Task: estimate the PET-OMAD-S (machine-learned potential) result for the orthorhombic intermetallic Ta2CuAl(110) surface (Pmmm, no. 47) (thickness t = 4.6 Å).
Answer: specific surface energy 2.0 J/m^2

Task: estimate the PET-OMat-S (machine-learned potential) result for a neutral N vacancy defect (Vac_N) (site 6 of 8) in monoclinic gallium aluminum nitride GaAl3N4 (Cm, no. 8) (32-atom supercell, elemental reference states).
Answer: ΔEf 4.1 eV

Experimentally, SnO2 (P42/mnm) has a band gap of 3.3 eV (powder, diffuse-reflectance absorption edge).
Task: estimate the AM05 result for SnO2 (P3221).
Answer: computed widest band gap in the vicinity of the Fermi level 1.834 eV and computed HOMO-LUMO gap 1.834 eV

As measured, In2O3 (Ia-3) has an ionisation energy of 8.15 eV.
Task: estimate the LDA result for the (0001) surface of corundum-type In2O3 (R-3c) (9.7 Å film).
Answer: E_vac − E_VBM 7.1 eV

Task: estimate the r2SCAN+D3(BJ) result for monoclinic Cd2BiSbGa2S8 (C2, no. 5) (remark: doubtful: it includes the strain energy of another functional's geometry).
Answer: excess enthalpy over a mechanical mixture of I-4 CdBiGaS4 and I-4 CdSbGaS4 0.330 meV/atom

Task: estimate the PBE+D3 result for a nanosheet of tetragonal gold bromide AuBr (P4_2/ncm, no. 138) (number of layers: 1).
Answer: E_vac − E_VBM 5.1 eV

Task: estimate the HSEsol result for tetragonal Hf2TiSiO8 (I-4m2, no. 119).
Answer: computed bandgap energy 5.5 eV

In experiments on MgZn2O3 (alloy, P63mc), the band gap is 3.99 eV (film, optical transmission).
Task: estimate the HSE06@PBE result for tetragonal magnesium zinc oxide MgZn2O3 (I-4m2, no. 119) (-2.4% biaxial strain in the (001) plane).
Answer: computed widest band gap in the vicinity of the Fermi level 3.240 eV and computed HOMO-LUMO gap 3.240 eV

Q: What does SevenNet-0 (machine-learned potential) give for Ga3PAsSb (P3m1)?
A: The cell volume per atom is 24 Å³/atom.

Task: estimate the PBE result for a nanosheet of monoclinic ZrSSe (C2/m, no. 12) (2 ML).
Answer: E_vac − E_VBM 5.8 eV

Task: estimate the LDA result for the (11-20) surface of AlCu (R-3m) (8.2 Å film).
Answer: electron work function 4.5 eV

Experiment gives ZrTiO4 (orthorhombic, Pbcn) a density of 5.15 g/cm³ (theoretical density from unit cell).
Q: What does PBEsol give for ZrTiO4 (I-4m2)?
A: The crystallographic density Dx is 4.400 g/cm3, the average nearest-neighbor distance is 1.980 Å and the mean separation ⟨d⟩ between zirconium and its 6 closest neighbors is 2.074 Å.

Task: estimate the WC result for the hexagonal Na3Bi(0001) surface (P6_3/mmc, no. 194) (thickness t = 9.6 Å).
Answer: electron affinity (EA) 2.6 eV

Q: What does PBEsol give for the (10-10) surface of WTeO6 (R-3) (4.4 Å film)?
A: The computed bandgap energy is 1.1 eV.

Task: estimate the PBEsol result for C substituting for N (next to 4 Ga) in InGaN2 (P3m1) (under +2.4% of biaxial strain in the (0001) plane (on the ordered crystal's own axes), 6.25% C).
Answer: a-axis length 3.435 Å, unit-cell parameter c 10.89 Å, average bond length at the dopant site (4 nearest neighbors) 2.024 Å and relative variation of the volume per atom 0.429 %

Task: estimate the PW91 result for a nanosheet of chromium niobium selenide CrNbSe4.
Answer: electron work function 5.1 eV